According to r²SCAN, LiCdGe [P21/c] has a rigidity modulus of 21 GPa and a modulus of elasticity of 53 GPa.
At the a hydrogen-like model (on r2SCAN's band mass) level, a H interstitial in Ag6SiO4(SO4) [I4_1/amd] (remark: a hydrogen-like estimate) shows a HSE06 donor ionization energy of 0.12 eV and a deepest defect transition level measured from the nearer of the VBM and CBM (HSE06) of 0.12 eV.
According to r2SCAN+rVV10, the yttrium aluminum nitride Y6Al2N [Fm-3m] has a ρ_calc of 4.56 g/cc, an energy relative to the most stable decomposition products of 75 meV/atom, a cohesive energy E_c of 4.91 eV atom⁻¹ and a D(E_F) of 0.82 per eV per atom.
According to optB86b-vdW, the mercury indium telluride Hg2In2Te [R-3m] has an average volume per atom of 29.3 Å³ per atom.
According to r²SCAN, a (110)-oriented surface of Sc2CoZn intermetallic [P4/mmm] has an E_vac − E_F of 3.77 eV.
At the r²SCAN level, a (213)-oriented surface of lanthanum bismuth telluride La4Bi2Te [I-42d] shows a specific surface energy of 0.81 J/m².
At the r²SCAN level, a (213)-oriented surface of scandium germanide Sc11Ge10 [I4/mmm] shows an E_vac − E_F of 3.49 eV.
According to HSE, the lithium strontium tantalum oxide Li2SrTa2O7 [I4/mmm] has a theoretical direct gap E_g^dir of 4.16 eV and a theoretical band gap including spin-orbit coupling of 3.68 eV. Experiment gives it a band gap of 3.9 eV (powder, diffuse reflectance). Experiment gives Li2SrTa2O7 (Cmcm) an optical gap of 3.9 eV (roughly, at an unstated temperature, by diffuse reflectance, on a powder).